Calculated properties

Calculations on the (101) surface of La5YAg4 (P4/mmm) (11.0 Å film) with r²SCAN yield a density of states within about 0.2 eV of the Fermi level of 1.114 states/eV per atom.
Calculations on a two-dimensional crystal of TaNbCSe2 (#156) (1-layer-thick film) with r²SCAN+D3(BJ) yield a cleavage energy of 0.5 J/m2.
With LDA, we obtain for an In atom occupying a Ga lattice site (9-fold site) in MnGa5 (#140) (on 1 of 20 sublattice sites) (remark: doubtful: it includes the strain energy of another functional's geometry) a substitution energy of 0.3 eV.
With HSE06, we obtain for a neutral native S interstitial in In3GaS4Te2 (#8) (30-atom supercell, referenced to the pure elements) (remark: doubtful: it includes the strain energy of another functional's geometry) a defect formation energy of 0.3 eV.
With HISS, we obtain for a (101) surface slab of Pd2AgCu3 (slab thickness ca. 8 Å, Miller indices {310} in the underlying cubic lattice, Au substitution at the outermost Cu positions) a theoretical band gap of 0.0 eV.
In experiments on MnGaGe (P4/nmm), the ordered moment is 1.66 μB (Cu2Sb type, for Mn, M(I) site). Calculations on MnGaGe (#129) with N12 yield a density of states within about 0.4 eV of the Fermi level of 0.596 states/eV per atom, a spin polarisation near the Fermi level of -43.08 % and a largest spin moment on one atom of 1.664 μB.
With AM05, we obtain for LaNi9In2(100) surface (#127) (thickness t = 12.3 Å) (remark: doubtful) a work function of 4.3 eV.
Calculations on a two-dimensional crystal of HfZr2S6 (#148) (2-layer slab) with vdW-DF3-opt2 yield an ionization energy of 6.6 eV.
Calculations on a neutral Si-site vacancy in MgTl2SiTe4 (#121) (32-atom supercell, referenced to the pure elements) with PBEsol yield a defect formation energy of 2.4 eV.
With r²SCAN, we obtain for a neutral Ca-site vacancy in CaY3Ag4 (#123) (32-atom supercell, referenced to the pure elements) a defect formation energy of 2.2 eV.
With HSE06, we obtain for AlB2P2As(100) surface (#5) (thickness t = 5.1 Å) a theoretical smallest direct gap of 0.739 eV.
With HSE06, we obtain for Zn6S2Se3Te (#8) a theoretical widest gap near the Fermi level of 2.115 eV and a theoretical gap between filled and empty levels of 2.115 eV.
With PBEsol, we obtain for InTaO4 (indium tantalate) (#5) a mean electron mass of 1.36 m_e.
Calculations on a (010) surface slab of Ca2PtP (around 9 Å in thickness, indices relative to the ordered structure's axes) with HSE06 (remark: doubtful: this k-mesh is coarse for a metal) yield a work function of 3.0 eV.
With AM05, we obtain for a (110) surface slab of MnAu2Zn (approx. thickness 9 Å, Pd instead of the outermost Au) a density of states within about 0.2 eV of the Fermi level of 0.498 states/eV per atom, a spin polarisation near the Fermi level of -24.70 % and a largest spin moment on one atom of 4.181 μB.
With BEEF-vdW, we obtain for Nb2W6Mo3(110) surface (#12) (thickness t = 8.8 Å) a density of states within about 0.2 eV of the Fermi level of 0.858 states/eV per atom.
Calculations on HfVTa4Si4 (#83) with PBEsol+DMFT yield a largest lasting moment of a d shell in the paramagnet of 0.519 μB, a largest instantaneous moment of a d shell of 1.916 μB and a mass enhancement of the quasiparticles of 1.217.
With HSE06, we obtain for ScMnGe(10-10) surface (#189) (thickness t = 5.6 Å) (remark: doubtful: it includes the strain energy of another functional's geometry) a surface energy of 1.6 J/m2.
When SrCaTa2N2O4 (alloy, I4/mcm) is measured, the band gap is 2.35 eV (diffuse reflectance). With r²SCAN, we obtain for SrCaTa2N2O4 (#6) a theoretical band gap of 1.9 eV.
Calculations on the (001) surface of FeSb2 (Pnnm) (7.8 Å film) with r²SCAN (remark: doubtful) yield a work function of 4.4 eV.
Calculations on a neutral native K interstitial in KCrS2 (potassium chromium disulfide) (#160) (28 atoms/cell) with r²SCAN yield a net spin moment of the cell of 22 μB and a largest spin moment on one atom of 3.149 μB.
With PBEsol, we obtain for a neutral V-on-Ti antisite (4-fold site) in Ti2VC2 (C2/m) (30-atom cell, from the pure elements) a defect formation energy of 0.4 eV.
With r²SCAN+D3(BJ), we obtain for a neutral Ta-on-Sn antisite in TaSn2S4Se2 (#12) (27-atom supercell, referenced to the pure elements) a defect formation energy of -1.6 eV.
With r²SCAN, we obtain for IrRh3(111) surface (#221) (thickness t = 10.9 Å) a density of states within about 0.2 eV of the Fermi level of 1.421 states/eV per atom.
With r²SCAN+rVV10, we obtain for Zn8CdSe9 (#8) (pair in the close arrangement) an interaction energy of the pair (negative for attraction) of 0.081 eV.
With vdW-DF2, we obtain for Li2PdBr6 (#162) a shear modulus (Hill average) of 4.59 GPa, a Young's modulus (Hill average) of 12.50 GPa, an elastic constant C11 of 36.78 GPa, an elastic constant C12 of 10.63 GPa and an elastic constant C13 of 6.43 GPa.
Calculations on the (001) face of Ruddlesden–Popper potassium tetrafluoronickelate(II) (thickness t = 13.0 Å) with PBEsol (remark: not the ground state) yield a net moment of 0.3 μB/atom.
In experiments on SrTiO3 (cubic perovskite, Pm-3m), the ionisation energy is 7.5 eV ((001) face, photoelectron spectroscopy). Calculations on the (010) face of SrTiO3 (STO) (#11) (thickness t = 5.8 Å) with r²SCAN yield an ionization energy of 5.4 eV.
Calculations on PrZn3P3 (#194) with r²SCAN yield a density of states within about 0.4 eV of the Fermi level of 0.431 states/eV per atom, a spin polarisation near the Fermi level of 86.48 % and a largest spin moment on one atom of 2.059 μB.
With r²SCAN, we obtain for a Br atom occupying an O lattice site (site 1 of 3) in Ba2YFe3O8 (#123) (12.5% Br doping) (remark: not the ground state) a density of states within about 0.4 eV of the Fermi level of 0.128 states/eV per atom, a spin polarisation near the Fermi level of -71.47 %, a net spin moment of the cell of 13.98 μB and a largest spin moment on one atom of 3.835 μB.
With HSE06, we obtain for a Fe atom occupying a Rh lattice site (site 1 of 2) in NbRh (#51) (on 1 of 12 sublattice sites) a density of states within about 0.4 eV of the Fermi level of 0.713 states/eV per atom.
Calculations on HoIn3(111) surface (#221) (thickness t = 5.3 Å) with LDA (VWN) (remark: doubtful: it includes the strain energy of another functional's geometry) yield a surface energy of 0.9 J/m2.